With DFT (PBE), we obtain for AlSc5N6(100) [C2/m, No. 12] (6.7 Å film) a conduction band minimum below the vacuum level of 2.8 eV.
With PET-MAD-S 1.6 (machine-learned potential), we obtain for Ta4C3N [Fmm2, No. 42] a K0 of 235 GPa.
With DFT (PBEsol), we obtain for a neutral Si vacancy (Vac_Si) in cubic trivanadium silicide (32-atom cell, Si-rich) an E_form of 5.3 eV.
With DFT (r2SCAN), we obtain for AgKBr2(10-10) [P-3m1, No. 164] (7.3 Å film) a conduction band minimum below the vacuum level of 2.8 eV.
With PET-MAD-S 1.6 (machine-learned potential), we obtain for AuCuSn2 [P-3m1] a lowest ω_opt(Γ) (< 0 if imaginary) of 69.78 cm^-1.
As measured, Ga1.5Al0.5O3 (alloy, monoclinic beta, C2/m) has a band gap of 5.15 eV (film, XPS energy loss onset). Calculations on a neutral Ga vacancy (V_Ga) (site 3 of 3) in ordered Ga1.5Al0.5O3 [Cm, No. 8] (30-atom cell) with DFT (PBE) yield a calculated largest energy gap near the Fermi level of 2.576 eV and a calculated HOMO-LUMO gap of 0.024 eV.
With rev-vdW-DF2, we obtain for the (100) surface of Ti2BC [P21/m] (4.4 Å film) a vacuum work function of 3.5 eV.
Calculations on CuAgHf4(100) [C2/m, No. 12] (22.7 Å film) with PET-MAD-S 1.6 (machine-learned potential) yield a specific surface energy of 2.7 J m⁻².
With DFT (r2SCAN), we obtain for ordered Sc0.6In0.4N(100) [C2/m, No. 12] (18.4 Å film) a conduction band minimum below the vacuum level of 5.2 eV.
Calculations on Mo2WS3Se3 [Cm, No. 8] with GLLB-SC (remark: doubtful) yield a me* of 0.60 m_e.
With DFT (LDA), we obtain for ordered PbS0.8Se0.2(11-20) [R-3m, No. 166] (6.3 Å film) a calculated bandgap energy of 0.0 eV.
Calculations on a free-standing 2D crystal of germanium diselenide [P-3m1, No. 164] (1 layer) with LDA (VWN) yield a DOS near EF (about ±0.2 eV) of 0.346 states/eV per atom.
With DFT (r2SCAN), we obtain for a Pb dopant on a Mg site (Pb_Mg) in Ga3Mg [P6_3/mmc, No. 194] (1 in 6) (remark: doubtful) a substitution energy E_sub of 1.1 eV.
Calculations on ordered Hf0.5Zr0.5O2(010) [P2_1/m, No. 11] (3.6 Å film) with HSE06@PBE yield an E_vac − E_VBM of 7.3 eV.
Calculations on a Pb dopant on an In site (Pb_In) in ordered Sc0.75In0.25N [P4/mmm, No. 123] (1 in 4) with vdW-DF-cx (remark: doubtful: it includes the strain energy of another functional's geometry) yield a substitution energy E_sub of 2.4 eV.
Calculations on SnNaSb(10-10) [P6_3mc, No. 186] (3.7 Å film) with rSCAN yield a specific surface energy of 0.4 J m⁻².
With DFT (r2SCAN), we obtain for Zn substituting for Al in LaAlO3 [Imma] (25% Zn) an a of 5.380 Å, a b lattice parameter of 7.664 Å, a cell parameter along the c axis of 5.460 Å, a mean dopant–neighbour distance over the 6 closest atoms of 2.016 Å and a relative change in mean atomic volume of 3.479 %.
Calculations on neutral antisite Mg on the Si sublattice (Mg_Si) in spinel magnesium orthosilicate (56-atom cell) with DFT (LDA) yield a total magnetic moment per cell of 2 μB and a max. atomic spin moment ms of 0.298 μB.
Calculations on a neutral Sn vacancy (V_Sn) in Sn3Ti5 [P6_3/mcm, No. 193] (32-atom cell, Sn-rich) with PET-OMat-S (machine-learned potential) yield an E_form of 3.3 eV.
As measured, AlGaO3 (alloy, R-3c) has a band gap of 6.45 eV (film, XPS energy-loss onset). Calculations on AlGaO3(0001) [R-3, No. 148] (4.5 Å film) with HSE06@PBE yield a calculated bandgap energy of 4.4 eV.
Calculations on Sn3CGe2(11-20) [P3m1, No. 156] (6.1 Å film) with DFT (PBEsol) yield a nearest-neighbor distance averaged over all atoms of 2.372 Å, a slab thickness between the outermost nuclei of 5.201 Å and a shortest interatomic distance d_min of 1.457 Å.
With DFT (PBE), we obtain for ordered Mg0.5Cd0.5S(11-20) [P3m1, No. 156] (12.2 Å film) an E_vac − E_VBM of 6.3 eV.
With DFT (PBEsol), we obtain for EuSrSiGe3 [Imm2, No. 44] a DOS near EF (about ±0.4 eV) of 1.145 states/eV per atom, a spin polarisation in the vicinity of the Fermi level of 73.70 %, a max. atomic spin moment ms of 6.505 μB and a formation energy referenced to the I-4m2 phases of SrEuGe4 and SrEuSi4 of 5.062 meV atom⁻¹.
Calculations on the (11-20) surface of Sn2Si3C4Ge [P3m1] (5.2 Å film) with DFT (LDA) yield a calculated bandgap energy of 0.0 eV.